Calculated properties

According to r2SCAN+D4, P₂H₄Cl₂ [P1̄] has a net spin moment of 0.00 μB per atom.
According to DFT (r2SCAN), NiMn₃Sr₂As₄ [C2/m] has a net spin moment of 0.00 μB per atom.
According to DFT (r2SCAN), SnW₄Ta₅ [R3̄m] has a bulk elastic modulus of 234 GPa.
According to DFT-PBE, Cu₂Mg₅Gd [Immm] has a density ρ of 3.97 g/cm3, a ΔE vs. competing phases of 33 meV per atom, an atomisation energy per atom of 2.37 eV per atom and a total density of states (TDOS) at EF of 0.61 per eV per atom.
At the DFT-PBE level, LaO₂ [Pa3̄] shows a maximum local magnetic moment of 0.49 μB, a volume magnetization μ0M of 0.23 T and a min(E_non-FM) − EFM of 5 meV per magnetic atom.
According to r2SCAN+D4, GaRhI6 [F222] has a density ρ of 5.62 g/cm3 and a ΔE vs. competing phases of 48 meV per atom.
In experiments on BaHfN2 (P4/nmm), the band gap is 2.17 eV (polycrystal, optical absorption edge). At the QSGW level, BaHfN2 [P4/nmm] shows a calculated energy band gap of 3.07 eV.
At the DFT-PBE level, AgZr₂ [I4/mmm] shows a density ρ of 7.48 g/cm3, a ΔE vs. competing phases of -26 meV per atom, an atomisation energy per atom of 5.09 eV per atom and a total density of states (TDOS) at EF of 0.62 per eV per atom.
According to r2SCAN+D4, As₆O₅Cl₈ [P1] has a net spin moment of 0.00 μB per atom.
According to DFT (r2SCAN), AuCsSb [Cmce] has a net spin moment of 0.00 μB per atom.
At the DFT-PBE level, ZrLiRbF₆ [F4̄3m] shows a V/N of 16.5 Å^3/atom.
According to diffusion Monte Carlo on cohesion (with LDA's fixed nodes, against r2SCAN+rVV10), anti-Ruddlesden-Popper Ca₄Sb₂O [I4/mmm] has a DMC correction to the cohesive energy of -0.38 eV per atom.
According to GW (G₀W₀@r2SCAN), NaGaTe2 [I4/mcm] (start: r²SCAN) has a calculated energy band gap of 1.26 eV.
At the DFT-PBE level, NdBaLiTe₃ [Cmcm] shows a V/N of 34.2 Å^3/atom.
At the r2SCAN+U level, RbVF3 [Fd-3m] shows a density ρ of 3.86 g/cm3 and a ΔE vs. competing phases of 123 meV per atom.
At the hybrid DFT (HSE06) level, ZrHf₂Ba₃O₉ [P3̄m1] shows a calculated energy band gap of 5.01 eV.